When PON (alloy, I-42d) is measured, the formation enthalpy is -371.7 kJ/mol (298 K, high-temperature solution calorimetry in sodium molybdate melt). DFT (r2SCAN) predicts that PON [P1] has a heat of formation of -1.27 eV atom⁻¹.

r2SCAN+rVV10 gives Am1 Cs1 P1 S4 [P2<sub>1</sub>/m] a heat of formation of -1.31 eV atom⁻¹.

r2SCAN+rVV10 predicts that Ag3 Cl4 Cs1 [Cmmm] has a heat of formation of -0.96 eV atom⁻¹.

DFT (r2SCAN) predicts that Al4 Ge2 La1 Rh1 [P4/mmm] has a heat of formation of -0.69 eV atom⁻¹.